Crystal  Symmetry  Case  Theory  Mean atomic volume [Å^3/atom]  experiment
LaAu2Li2  I4/mmm  -  HSE  21.4  -
Pt2Mo-type VNi2  Immm  +2.4% biaxial strain in the (001) plane  GGA-PBEsol  11.3  unstrained VNi2 (Immm): volume 11.57 Å³/atom (diffraction)
Mg4RhPd2Ag  R-3m  +3% biaxial strain in the (0001) plane  r²SCAN  16.6  -
A-type Y2O3  P-3m1  -3.6% uniaxial strain along [1-100]  GGA-PBEsol  13.2  unstrained Y2O3 (Ia-3): volume 14.81 Å³/atom (diffraction)
CO2  Pbcn  at 2 GPa  vdW-DF3-opt1  12.0  CO2 (Pa-3) at ambient pressure: volume 14.82 Å³/atom (150 K, diffraction)
ordered EuLaSb0.75As0.25  Amm2  -  r²SCAN  32.6  -
Ga2AlN3  F222  -  HSE  11.0  -
Ru2ZnGa  I4/mmm  -  GGA-PBEsol  13.8  -
CoRu3Cu4  P4mm  -  r²SCAN  12.3  -
Ru3Ni2  R-3m  -  MACE-MPA-0 (machine-learned potential)  13.0  -
Nb3Cr2Mo3  Immm  -  MACE-MPA-0 (machine-learned potential)  15.7  -
B2 CdO  -  at 12 GPa  r2SCAN-L  11.5  CdO (Fm-3m) at ambient pressure: volume 12.94 Å³/atom (diffraction)
FeAu  R-3m  spins alternating (0001) planes  GGA-PBEsol  14.6  -
ordered SrSe0.8Te0.2  I4/m  -  SOGGA  30.8  -
ordered HgSi0.25Ge0.75  Pmm2  -  r²SCAN  27.1  -
He  Im-3m  -  PET-OMat-S+D3(BJ) (machine-learned potential)  11.1  -
C2H5N11O2  P-1  at 1.5 GPa  r2SCAN+D3(BJ)  9.4  C2H5N11O2 (P-1) at ambient pressure: volume 10.44 Å³/atom (153 K, diffraction)
Nb3Co2NiSi3  P3m1  -  SCAN  15.1  -
Ti4InSnC2  P-6m2  -  GAM  14.9  -
Xe  P63/mmc  at 8 GPa  PET-OMAD-S+D3(BJ) (machine-learned potential)  34.0  -
U4ReOsAl6  P-3m1  +1.5% uniaxial strain along [0001]  DFT-LDA  17.2  -
NiSi2P3  Imm2  -1.5% uniaxial strain along [001]  PET-MAD-S 1.6 (machine-learned potential)  17.1  -
rock-salt HgO  Fm-3m  -  MS1  14.6  HgO (Imm2): volume 16.13 Å³/atom (diffraction)
NbPt2Ni  I4/mmm  -  GAM  14.9  -